First-principles data

Crystal, Space group, System, lab value, Method, Remark, Result
YScS2, R-3m, -, -, isotropic Eliashberg theory in PBEsol, -, Tc (isotropic Migdal–Eliashberg) 3.9 K
Ca2InN, Cmcm, -, -, r2SCAN+rVV10, -, ΔHf -0.87 eV per atom
Cs4PtH4, I4/mmm, -, -, DFT (r2SCAN), -, total magnetic moment per atom 0.00 μB per atom
Ca3In2N4, Pnnm, -, -, DFT (r2SCAN), -, ion-clamped dielectric constant (r²SCAN) 6.67
Ag2HF3, P-1, -, -, hybrid DFT (HSE06), -, calculated bandgap energy 2.48 eV
Ga2TeSe2, I41md, -, -, r2SCAN+rVV10 with independent particles and r2SCAN+rVV10's gap, -, ε∞ (IPA) 7.23; spread of the absorption onset energy E_onset between polarisations 0.01 eV
Cs4LuSc3O8, P1, -, -, DFT (r2SCAN), -, total magnetic moment per atom 0.00 μB per atom
RbHI2, I4/mcm, -, -, r2SCAN+rVV10, -, atomic volume 36.2 Å³/atom
Ca3Al8B12, P4/mmm, "wavelength: 555, thickness: 10", -, "PBEsol, from the optical spectrum", -, plasma frequency of the conduction electrons 4.97 eV
Na4BaAs2Se, I4/mcm, -, -, r2SCAN+rVV10, -, total magnetic moment per atom 0.00 μB per atom
lithium lutetium fluoride, I41/amd, -, -, DFT (r2SCAN), -, total magnetic moment per atom 0.00 μB per atom
KAlTiO4, Pna21, -, -, "r2SCAN, static, by perturbation theory", -, zero-frequency second-order non-linear optical coefficient d of the powder 1.54 pm/V; static SHG coefficient d for parallel polarizations in the optimal direction 2.39 pm/V
LiRh2Sb, Fm-3m, -, -, DFT (r2SCAN), -, atomic volume 14.5 Å³/atom
Na2LiBiSb2, P4/mmm, -, -, DFT (r2SCAN), -, ρ_calc 5.56 g/cm^3; decomposition energy (negative if stable) 57 meV atom⁻¹; cohesive energy Ec 2.26 eV per atom; N(EF) 0.30 per eV per atom
ZnSc2Se4, Pnma, start: r²SCAN, "ZnSc2Se4 (Fd-3m): band gap = 1.35 eV (powder, diffuse reflectance)", GW (G₀W₀@r2SCAN), -, calculated bandgap energy 2.58 eV
Zr8P7, Fm-3m, -, -, "r2SCAN, for the best-conducting or the mean polarisation", above a zero of ε1 at 2.43 eV that is too damped to count, first plasmon energy Ep (best-conducting or mean polarisation) 18.75 eV